Computed values

Crystal & Space group & Case & Method & Remark & Highest Γ-point phonon frequency [cm-1] & expt. \\
\hline
CsRb$_2$LuI$_6$ & R3, #146 & - & PET-MAD-S 1.6+D3(BJ) (machine-learned potential) & without LO-TO splitting & 121 & - \\
ordered Cs$_{0.4}$Li$_{0.6}$I & C2/m, #12 & at 2 GPa & r²SCAN & without LO-TO splitting & 340 & - \\
Al$_3$BN$_2$P$_2$ & P$\bar{4}$m2, #115 & at 8 GPa & r²SCAN & without LO-TO splitting & 763 & - \\
beta-MgAgSb & P4/nmm, #129 & (100) in-plane biaxial strain of +2.25% & HSE & without LO-TO splitting & 191 & - \\
Mg$_2$PbSiP$_4$ & I$\bar{4}$, #82 & - & MACE-MPA-0 (machine-learned potential) & without LO-TO splitting & 407 & - \\
C$_3$Ge$_2$Si & P3m1, #156 & - & GGA-PBEsol & without LO-TO splitting & 833 & - \\
Al4NAs3 & Amm2 & - & r²SCAN & without LO-TO splitting & 555 & - \\
AlLiSe2 & R-3m & - & PET-OMat-S (machine-learned potential) & without LO-TO splitting & 395 & - \\
NiNbTe & P3m1, #156 & - & r2SCAN+rVV10 & without LO-TO splitting & 224 & - \\
Sc$_4$AsP$_2$Te & Cmmm, #65 & - & GGA-PBEsol & without LO-TO splitting & 300 & - \\
MgSnTe$_2$ & R$\bar{3}$m, #166 & - & r²SCAN & without LO-TO splitting & 249 & - \\
CsZnP & P63/mmc & - & GGA-PBEsol & without LO-TO splitting & 318 & - \\
half-Heusler TiPdGe & - & (110) in-plane biaxial strain of +0.75% & r²SCAN & without LO-TO splitting & 246 & - \\
SnB2TiS6 & R-3 & - & DFT-LDA & without LO-TO splitting & 833 & - \\
AgAuBr$_2$Cl$_2$ & P$\bar{1}$, #2 & (001) in-plane biaxial strain of -4.5% & r2SCAN+D3(BJ) & without LO-TO splitting & 343 & - \\
Al3BN4 & P-43m & - & r²SCAN & without LO-TO splitting & 786 & - \\
HfNb$_2$Mo$_3$ & Cmmm, #65 & - & PET-OMat-S (machine-learned potential) & without LO-TO splitting & 215 & - \\
Mg2GeO4 & Cmc21 & at 5 GPa & GGA-PBEsol & without LO-TO splitting & 756 & Mg2GeO4 (Fd-3m) at ambient pressure: highest zone-centre phonon = 777 cm⁻¹ (powder, Raman) \\
BiTeF & P6$_3$mc, #186 & - & PET-MAD-S 1.6 (machine-learned potential) & without LO-TO splitting & 213 & - \\
CuScSn & P6$_3$mc, #186 & - & HSE & without LO-TO splitting & 258 & - \\
ordered Ti$_{0.5}$Zr$_{0.5}$C & R$\bar{3}$m, #166 & - & HSE & without LO-TO splitting & 714 & - \\
CsSrCl3 & P4/mbm & - & r²SCAN & without LO-TO splitting & 240 & - \\
Cd3Zn2Se2Te3 & Imm2 & +2% biaxial strain in the (010) plane, other dimensions held & GGA-PBEsol & without LO-TO splitting & 188 & - \\
Pb5S2Se2Te & R3m & +2% uniaxial strain along [0001] & HSE & without LO-TO splitting & 223 & - \\
alpha-rhombohedral B & - & at 2.5 GPa & PET-OMAD-S (machine-learned potential) & without LO-TO splitting & 1158 & - \\
LaTi$_2$Ir$_2$ & I4/mmm, #139 & - & GGA-PBEsol & without LO-TO splitting & 286 & - \\
VTaGe4 & C2/m & - & GGA-PBEsol & without LO-TO splitting & 252 & - \\
Na2SnCd2Te4 & C2/m & - & r²SCAN & without LO-TO splitting & 165 & - \\
NbCo$_4$Ga & F$\bar{4}$3m, #216 & - & HSE & without LO-TO splitting & 398 & - \\
Cu$_2$In & Fd$\bar{3}$m, #227 & - & HISS & without LO-TO splitting & 286 & - \\
TeN$_2$ & Fd$\bar{3}$m, #227 & in the WN$_2$ lattice & HSE & without LO-TO splitting & 1223 & - \\
Fr$_2$CsK$_3$I$_6$ & C2/m, #12 & - & GGA-PBEsol & without LO-TO splitting & 104 & - \\